DFT results

Q: What does Boltzmann equation in r2SCAN give for Ba2CdGe2O7 (P-421m)?
A: The proportion of κ<sub>L</sub> due to wave-like phonon tunnelling at room temperature (Boltzmann equation, r2SCAN) is 22.57 %, the ratio of largest to smallest principal lattice thermal conductivity at room temperature from the phonon Boltzmann equation at the r²SCAN level is 1.20, the smallest principal value of the lattice thermal conductivity tensor at room temperature from the Boltzmann transport equation with r²SCAN is 1.15 W/m-K, the average phonon linewidth-to-frequency ratio at room temperature from the Boltzmann transport equation with r2SCAN is 4.90 % and the r²SCAN-calculated mean κ<sub>ph</sub> at room temperature is 1.31 W/m-K.

Task: estimate the r2SCAN result for rhombohedral Ga<sub>2</sub>Co<sub>4</sub>FeV (R-3m).
Answer: calculated band-gap energy 0.00 eV

Task: estimate the PBEsol result for Zr4Co4Ge7 (I4/mmm).
Answer: modulus of rigidity (G) 106 GPa and modulus of elasticity 264 GPa

Task: estimate the r2SCAN result for hexagonal GaMgY (P-62m).
Answer: volume 22.4 Å^3/atom
When GaMgY (P-62m) is measured, the volume is 22.47 Å³/atom (293 K, diffraction).